DFT results

[DFT-LDA] SnZn2GeO6 in R3, Ga substituting for Ge (Ga_Ge), on 1 of 4 sublattice sites: theoretical largest E_g near the Fermi energy = 1.230 eV, theoretical ε(lowest unoccupied) − ε(highest occupied) = 0.000 eV
[HSE06@PBE] ordered Mg0.5Zn0.5O in Cm: theoretical largest E_g near the Fermi energy = 3.484 eV, theoretical ε(lowest unoccupied) − ε(highest occupied) = 3.484 eV; vs lab value: Mg0.5Zn0.5O (alloy, P63mc): band gap = 4.5 eV (film)
[PBE0@PBE] InSe, two-dimensional crystal: theoretical largest E_g near the Fermi energy = 3.031 eV, theoretical ε(lowest unoccupied) − ε(highest occupied) = 3.031 eV
[PBE0] Pb2SnTiO6 in R3m, Bi substituting for Pb (site 2 of 2), 1 in 6 (remark: doubtful: the moment doesn't fit the electron count, so bands are partly filled on this k-mesh): theoretical largest E_g near the Fermi energy = 2.736 eV, theoretical ε(lowest unoccupied) − ε(highest occupied) = 0.000 eV, net spin magnetization integrated over the cell = 0.778 μB, maximum local spin moment = 0.637 μB
[DFT-LDA] Zn2SeTe in R3m, neutral Se interstitial, under +0.5% of biaxial strain in the (0001) plane ({111} on the underlying cubic axes), 28-atom cell: theoretical largest E_g near the Fermi energy = 0.774 eV, theoretical ε(lowest unoccupied) − ε(highest occupied) = 0.774 eV; vs lab value: undoped ZnSe0.5Te0.5 (alloy, F-43m): band gap = 2.3 eV
[PBEsol+D3(BJ)] Mg2SSe in R3m, In substituting for Mg (next to 3 S and 1 Se), 1 in 14: theoretical largest E_g near the Fermi energy = 1.766 eV, theoretical ε(lowest unoccupied) − ε(highest occupied) = 0.000 eV
[GGA-PBE] rock-salt RbF in Fm-3m, Cs substituting for Rb, 1 in 16: theoretical largest E_g near the Fermi energy = 5.371 eV, theoretical ε(lowest unoccupied) − ε(highest occupied) = 5.371 eV; vs lab value: undoped RbF (Fm-3m): band gap = 10.3 eV
[WC] In2GeSiO7 in Cm, Cl substituting for O (Cl_O) (site 1 of 5), on 1 of 21 sublattice sites: theoretical largest E_g near the Fermi energy = 1.837 eV, theoretical ε(lowest unoccupied) − ε(highest occupied) = 0.000 eV
[HSE06@PBE] Al4SrO7 in C2/c, neutral interstitial O (O_i), 24-atom simulation cell: theoretical largest E_g near the Fermi energy = 5.502 eV, theoretical ε(lowest unoccupied) − ε(highest occupied) = 5.502 eV; vs lab value: Al4SrO7 (C2/c): optical gap = 5.11 eV (powder, doped with 15% Dy3+, combustion synthesis, UV absorption)
[GGA-PBE] InAlO3 in P63/mmc: theoretical largest E_g near the Fermi energy = 2.160 eV, theoretical ε(lowest unoccupied) − ε(highest occupied) = 2.160 eV
[GGA-PBE] Mg2TiGeO6 in R3, neutral O interstitial, 40-atom cell: theoretical largest E_g near the Fermi energy = 2.859 eV, theoretical ε(lowest unoccupied) − ε(highest occupied) = 2.859 eV
[GGA-PBEsol] Al5As4Sb in Cm, C substituting for As (site 1 of 4), 1 in 12: theoretical largest E_g near the Fermi energy = 0.591 eV, theoretical ε(lowest unoccupied) − ε(highest occupied) = 0.000 eV
[LAK] ordered In0.5Ga0.5As in P1, neutral In-on-Ga antisite (In_Ga) (site 1 of 3), 24-atom simulation cell: theoretical largest E_g near the Fermi energy = 0.826 eV, theoretical ε(lowest unoccupied) − ε(highest occupied) = 0.826 eV; vs lab value: undoped In0.5Ga0.5As (alloy, F-43m): band gap = 0.81 eV
[r²SCAN] Ga5InN6 in P3m1: theoretical largest E_g near the Fermi energy = 1.062 eV, theoretical ε(lowest unoccupied) − ε(highest occupied) = 1.062 eV
[HSE] Zn4Se2STe in Pm: theoretical largest E_g near the Fermi energy = 1.856 eV, theoretical ε(lowest unoccupied) − ε(highest occupied) = 1.856 eV
[HSE] ordered W0.5Mo0.5O3 in Pm, Ta substituting for W (Ta_W), on 1 of 4 sublattice sites (remark: doubtful): theoretical largest E_g near the Fermi energy = 1.857 eV
[GGA-PBEsol] monoclinic InGaO3 in C2/m, F substituting for O (site 3 of 3), 16.7% F: theoretical largest E_g near the Fermi energy = 0.828 eV, theoretical ε(lowest unoccupied) − ε(highest occupied) = 0.000 eV; vs lab value: undoped InGaO3 (β-Ga2O3 type, C2/m): band gap = 3.3 eV (approximate)
[PBEsol+D3(BJ)] ordered Ga0.4Al0.6Sb in C2, Sn substituting for Ga (Sn_Ga), on 1 of 6 sublattice sites: theoretical largest E_g near the Fermi energy = 0.650 eV, theoretical ε(lowest unoccupied) − ε(highest occupied) = 0.000 eV
[GGA-PBEsol] m-ZrO2, H substituting for O (H_O) (3-fold site), on 1 of 16 sublattice sites: theoretical largest E_g near the Fermi energy = 3.649 eV, theoretical ε(lowest unoccupied) − ε(highest occupied) = 0.000 eV; vs lab value: undoped ZrO2 (monoclinic, P21/c): band gap = 5.83 eV (direct)
[revTPSS] VAl3O6 in R3, Cd substituting for V, 1 in 4: theoretical largest E_g near the Fermi energy = 1.537 eV, theoretical ε(lowest unoccupied) − ε(highest occupied) = 0.000 eV
[GGA-PBE] ordered Ge0.4Si0.6 in P-1, In substituting for Ge (In_Ge) (next to 2 Ge and 2 Si), on 1 of 16 sublattice sites: theoretical largest E_g near the Fermi energy = 0.402 eV, theoretical ε(lowest unoccupied) − ε(highest occupied) = 0.000 eV
[r²SCAN] MnSbSe2I in C2/m, Sn substituting for Sb (Sn_Sb), Sn doping level: 25%: theoretical largest E_g near the Fermi energy = 1.065 eV, theoretical ε(lowest unoccupied) − ε(highest occupied) = 0.000 eV
[HSE06@PBE] SnGe3Si2N8 in Pm: theoretical largest E_g near the Fermi energy = 3.607 eV, theoretical ε(lowest unoccupied) − ε(highest occupied) = 3.607 eV
[DFT-LDA] InSc2Y2N5 in C2/m, neutral N-site vacancy (V_N) (next to 1 In, 3 Sc and 2 Y), 30-atom simulation cell: theoretical largest E_g near the Fermi energy = 0.210 eV, theoretical ε(lowest unoccupied) − ε(highest occupied) = 0.000 eV
[DFT-LDA] PbSi3C4 in P3m1, Bi substituting for Si (Bi_Si) (site 3 of 3), on 1 of 12 sublattice sites: theoretical largest E_g near the Fermi energy = 0.223 eV, theoretical ε(lowest unoccupied) − ε(highest occupied) = 0.000 eV
[HSE] ordered WS0.5Se1.5 in P3m1, Cl substituting for Se (Cl_Se) (site 2 of 3), on 1 of 12 sublattice sites (remark: doubtful: the cell may not be fully relaxed): theoretical largest E_g near the Fermi energy = 0.605 eV, net spin magnetization integrated over the cell = 1 μB, maximum local spin moment = 0.183 μB
[PBE+D4] ordered Al0.25Ga0.75P in P-42m, biaxially strained by +2.4% in the (001) plane: theoretical largest E_g near the Fermi energy = 1.222 eV, theoretical ε(lowest unoccupied) − ε(highest occupied) = 1.222 eV
[GGA-PBE] ScIn3O6 in R3, Zr substituting for Sc, 1 in 4: theoretical largest E_g near the Fermi energy = 2.254 eV, theoretical ε(lowest unoccupied) − ε(highest occupied) = 0.000 eV
[r²SCAN] MoWS3Se in P3m1: theoretical largest E_g near the Fermi energy = 0.863 eV, theoretical ε(lowest unoccupied) − ε(highest occupied) = 0.863 eV
[PBEsol0] Bi2InSbS2Te4, neutral Bi-on-S antisite (next to 3 Bi, 2 In and 1 Sb) in a sheet, 20-atom cell (remark: doubtful): theoretical largest E_g near the Fermi energy = 0.415 eV, net spin magnetization integrated over the cell = 0.500 μB, maximum local spin moment = 0.076 μB
[HSE06@PBE] Zn3CdMg2O6 in Cm: theoretical largest E_g near the Fermi energy = 2.413 eV, theoretical ε(lowest unoccupied) − ε(highest occupied) = 2.413 eV
[GGA-PBEsol] ilmenite-type TiMnO3, neutral Mn-site vacancy (V_Mn), 40-atom simulation cell: theoretical largest E_g near the Fermi energy = 0.664 eV, theoretical ε(lowest unoccupied) − ε(highest occupied) = 0.000 eV